Simulation summary

r2SCAN+rVV10 run on PtCoF6(10-10) surface [No. 148], t_film = 7.2 Å (remark: doubtful: it includes the strain energy of another functional's geometry) finished: surface energy γ = 1.04 J m-2
MACE-MPA-0 (machine-learned potential) run on CdZn3Te4 [R3m], neutral Te vacancy (site 1 of 4), 32-atom cell, from the pure elements finished: E_f = 2.71 eV
DFT-LDA run on Zn3Cd4Te7 [No. 44], substitutional antimony on the cadmium site (SbCd) (site 4 of 4), substituted fraction x = 1/8 (remark: doubtful: the moment doesn't fit the electron count, so bands are partly filled on this k-mesh) finished: total spin magnetic moment of the cell = 0.869 Bohr magnetons, maximum spin magnetic moment on a single atom = 0.553 Bohr magnetons
DFT-LDA run on IrRu3 [No. 194], substitutional nickel on the ruthenium site (NiRu), substituted fraction x = 1/18 finished: electronic density of states near the Fermi level (within about 0.4 eV) = 0.898 states/eV per atom
TASK run on RaO, (11-20) film, about 12 Å thick, with Ba for the outermost Ra finished: ionization potential = 1.55 eV
r2SCAN meta-GGA run on LaPdNi4 [Cmmm], neutral Ni vacancy (11-fold site), 36-atom cell finished: mean radial displacement of the defect's first coordination shell (positive outward) = -0.021 Å, largest atomic shift in the host crystal = 0.168 Å
r2SCAN+rVV10 run on Ba2ScZrO6 [Fm-3m], Ti substituting for Zr, 1 in 4 (remark: doubtful) finished: electronic density of states near the Fermi level (within about 0.4 eV) = 0.543 states/eV per atom
HSE06 hybrid DFT run on In3AlAs2Sb2 [Fmm2], neutral As-on-Al antisite, 32-atom cell finished: computed energy gap between occupied and unoccupied states = 0.182 eV
WC run on PdPt2La3Mg3(10-10) surface [No. 189], t_film = 19.8 Å (remark: doubtful: it includes the strain energy of another functional's geometry) finished: surface energy γ = 1.09 J m-2
HSE06 hybrid DFT run on Ga4Ni3IrY2 [No. 115], neutral gallium monovacancy (VGa) (site 1 of 3), 30 atoms per supercell, pure elements as reference (remark: doubtful: it includes the strain energy of another functional's geometry) finished: E_f = 1.71 eV
r2SCAN meta-GGA run on PdNiTe [Pnma], (010) surface, 9.4 Å film finished: work function Φ = 4.73 eV
HSE06 hybrid DFT run on Ga6In2AsSb7 [No. 1], substitutional tin on the indium site (SnIn) (site 2 of 2), substituted fraction x = 1/6 (remark: doubtful) finished: energy of substitution = 0.85 eV
r2SCAN+D3(BJ) run on Pt2BaP [No. 70] finished: electronic density of states near the Fermi level (within about 0.4 eV) = 0.331 states/eV per atom
HSE06 hybrid DFT run on Zn3MgO4 [No. 9], substitutional copper on the zinc site (CuZn) (site 3 of 3), substituted fraction x = 1/12 (remark: doubtful) finished: computed largest energy gap near the Fermi level = 2.912 eV; vs experiment: Mg0.25Zn0.75O (alloy, wurtzite, P63mc): band gap = 3.8 eV (film, 300 K, optical absorption)
r2SCAN meta-GGA run on PtPdFe4B4 [No. 83] finished: electronic density of states near the Fermi level (within about 0.4 eV) = 0.559 states/eV per atom, spin polarization near the Fermi level = -43.66 %, polycrystalline shear modulus in the Voigt-Reuss-Hill approximation = 105.8 GPa, isotropic Young's modulus in the Voigt–Reuss–Hill (VRH) scheme = 272.6 GPa, maximum spin magnetic moment on a single atom = 2.649 Bohr magnetons, ΔE_mix vs. P4/mbm Fe2PdB2 and P4/mbm Fe2PtB2 = 1.796 meV atom⁻¹
DFT (PBEsol) run on FeCsS2O8 [No. 147], neutral sulfur monovacancy (VS), 36-atom simulation cell (remark: not the ground state) finished: maximum spin magnetic moment on a single atom = 3.915 Bohr magnetons